DFT results

compound, symmetry, case, method, theoretical smallest direct gap [eV], measured
Al5GaP6, P3m1, in the unit cell of GaAl5As6, r2SCAN meta-GGA, 2.060, -
Hf2O5Se2Y2, I4/mmm, under 4 GPa, LAK, 2.730, -
BiCuOSe, P4/nmm, under biaxial strain of -3% in the (110) plane, DFT (PBEsol), 0.408, -
O6PbSnSr2, I4/m, under 6 GPa, DFT-LDA, 1.182, -
wurtzite InP, P63mc, -, DFT (PBEsol), 0.410, "InP (P63mc): band gap = 1.42 eV (nanostructure, 300 K, photoluminescence)"
IScSe2Sn, I-4m2, -, HSEsol, 0.862, -
LaCuOSe, P4/nmm, on the lattice of LaCuOTe, HSE06 hybrid DFT, 2.111, "unstrained LaCuOSe (tetragonal, P4/nmm): band gap = 2.82 eV (direct)"
InN2Sc, P4/mmm, -1% strain applied along the [110] axis, HSEsol, 2.074, -
O2Ti(B), -, -2% strain applied along the [010] axis, DFT (PBEsol), 3.041, "unstrained TiO2 (anatase, I41/amd): smallest direct gap = 3.5 eV"
BiO6ScY2, R3, -, LAK, 3.710, -
O6PbSnSrTi, R3m, -1.5% strain applied along the [0001] axis, DFT (PBE), 2.948, -
β-Li3O4P, -, "(100) biaxial strain, ε_∥ = +1.5%, ε_⊥ = 0", HSE06@PBE, 7.576, "unstrained Li3O4P (γ, Pnma): band gap = 8.0 eV (single crystal)"